SevenNet-0+D3(BJ) (machine-learned potential) gives a neutral Zr vacancy (site 2 of 2) in Zr2SiGeO8 in C2 (24-atom cell, from the pure elements) an energy of formation of 16.4 eV.

PET-OMat-S (machine-learned potential) predicts that Al2NP in P3m1 has an elastic tensor component C$_{44}$ of 53.99 GPa, a ν (Hill average) of 0.279 and an empirically estimated Vickers hardness of 8.880 GPa.

MACE-MPA-0+D3(BJ) (machine-learned potential) gives 1T-HfSe2 in P-3m1 an average volume per atom of 24 Å^3/atom.

GGA-PBE predicts that the (11-20) surface of Si3C in R3m (6.8 Å film) has a density of states within about 0.2 eV of the Fermi energy of 0.263 states/eV per atom.

PET-MAD-S 1.6 (machine-learned potential) gives W$_{2}$MoGeSi$_{5}$ in Cm an average volume per atom of 14 Å^3/atom.

GGA-PBE gives the IrCu (110) surface in P4/mmm (film thickness 7.5 Å) a vacuum work function of 5.2 eV.

GGA-PBEsol predicts that Ga$_{3}$Al$_{2}$AsSb$_{4}$ in Cm (remark: without LO-TO splitting) has a highest Γ-point phonon frequency of 321 1/cm.

GGA-PBEsol gives LiPt$_{6}$Zn in P4/mmm a density of states within about 0.4 eV of the Fermi energy of 0.691 states/eV per atom.

Experimentally, WSSe (R3m) has an optical gap of 1.84 eV (film, 1 layer, photoluminescence band centre). DFT-LDA predicts that a sheet of WSSe in R3m (1 layer thick) has a calculated band gap of 1.8 eV.

HSE03 predicts that a sheet of FeOCl-type HfNCl (1 layer thick) has an ionization energy of 6.8 eV.

r2SCAN meta-GGA predicts that the neutral S vacancy (site 2 of 4) in NbMo$_{3}$S$_{8}$ in Pmm2 (24-atom simulation cell) has a density of states within about 0.4 eV of the Fermi energy of 0.308 states/eV per atom.

GGA-PBEsol gives the BiFeO$_{3}$ (11-20) surface in R3c (film thickness 5.5 Å) (remark: not the ground state) a nearest-neighbor distance averaged over all atoms of 1.927 Å, a film thickness t from the outermost nuclear positions of 4.423 Å and a shortest interatomic contact of 1.771 Å.

GGA-PBE gives the neutral Si vacancy (site 1 of 4) in GeSi$_{4}$C in Imm2 (30-atom simulation cell) a density of states within about 0.4 eV of the Fermi energy of 0.062 states/eV per atom.

HSE06 hybrid DFT gives N substituting for O in Al6O in R-3m (1 in 4) (remark: doubtful) a net μ$_{spin}$ per cell of 0.016 μB and a largest atomic spin magnetic moment of 0.000 μB.

DFT-LDA predicts that the delta′-NbN (10-10) surface in P6$_{3}$/mmc (film thickness 5.2 Å) (remark: doubtful: it includes the strain energy of another functional's geometry) has a surface energy of 2.8 J/m^2.

HSE03 predicts that a sheet of ordered GaTe$_{0.5}$S$_{0.5}$ (remark: doubtful) has an ionization energy of 5.9 eV.